{"compound": "Ge₂Si", "space_group": "I4/mmm", "method": "GFN1-xTB (tight binding)", "remark": "doubtful: it relaxed to a cell whose proportions differ from the given one's by over 8%", "bulk modulus B [GPa]": 43}
{"compound": "GePbCSn", "space_group": "Pmm2", "method": "PET-OMat-S (machine-learned potential)", "bulk modulus B [GPa]": 51}
{"compound": "zinc-blende cadmium(II) sulfide", "method": "PBE+D3(BJ)", "bulk modulus B [GPa]": 58, "expt.": "CdS (greenockite, P63mc): bulk modulus 62.7 GPa (single crystal, 298 K, adiabatic)"}
{"compound": "TiRhCoAl", "space_group": "P4mm", "method": "MACE-MPA-0 (machine-learned potential)", "bulk modulus B [GPa]": 190}
{"compound": "BaCd₂PSb", "space_group": "P3m1", "method": "MACE-MPA-0 (machine-learned potential)", "bulk modulus B [GPa]": 44}
{"compound": "W₆CdSnSe₆", "space_group": "P-6", "method": "PET-OMat-S (machine-learned potential)", "bulk modulus B [GPa]": 43}
{"compound": "ZrLi", "space_group": "Pm-3m", "method": "MACE-MPA-0 (machine-learned potential)", "bulk modulus B [GPa]": 49}
{"compound": "LiSrN", "space_group": "P4₂/mmc", "method": "DFT (PBEsol)", "bulk modulus B [GPa]": 59}
{"compound": "YScN₂", "space_group": "P4/mmm", "method": "DFT (PBEsol)", "bulk modulus B [GPa]": 186}
{"compound": "CdSnSeTe", "space_group": "Pmm2", "method": "PET-OMat-S (machine-learned potential)", "bulk modulus B [GPa]": 24}
{"compound": "rhombohedral antimony(III) selenide", "method": "PET-OMAD-S+D3(BJ) (machine-learned potential)", "bulk modulus B [GPa]": 49, "expt.": "Sb2Se3 (Pnma): bulk modulus 32.7 GPa (powder, pressure-volume equation of state)"}
{"compound": "face-centered cubic cobalt", "method": "DFT (PBE)", "bulk modulus B [GPa]": 218, "expt.": "bulk modulus 187 GPa (fcc)"}